Calculated properties

As measured, PdSn4 (Ccce) has a formation enthalpy of -0.2798 eV/atom. Within vdW-DF, PdSn$_{4}$ intermetallic (space group Ccce) is found to have an energy of formation of -0.12 eV per atom.
CuPt-ordered GaAlAs$_{2}$ was studied in PBE+D3(BJ), where its hole mass (harmonic mean over directions) equals 0.160 m_e.
Experiment gives unstrained FeB (Pnma) a volume of 8.23 Å³/atom (300 K, diffraction). Within MACE-MPA-0 (machine-learned potential), the iron boride FeB (space group Pnma) (under uniaxial strain of -0.5% in the [001] direction) is found to have a volume of 7.8 Å³ per atom.
Within DFT (PBEsol), FePd3B4 (space group Pm) is found to have a mean distance from the Pd site to its 7 nearest neighbours of 2.346 Å.
the magnesium zinc oxide Mg$_{2}$Zn$_{3}$O$_{5}$ (space group Cm) was studied in SevenNet-0 (machine-learned potential), where its energy of formation equals -1.94 eV per atom.
Experimentally, BN (hexagonal (h-BN), P63/mmc) has a smallest direct gap of 6.45 eV (film, doped, 300 K, photocurrent excitation spectroscopy). Within DFT-LDA, hexagonal BN is found to have a theoretical smallest direct gap of 3.402 eV.
the strontium hafnium lead oxide Sr$_{2}$HfPbO$_{6}$ (space group Fm-3m) was studied in DFT (PBE), where its volume equals 14.9 Å³ per atom.
Within SevenNet-l3i5 (machine-learned potential), a free-standing 2D crystal of PdTa$_{2}$S$_{4}$Se$_{2}$ is found to have an energy of formation of -0.78 eV per atom.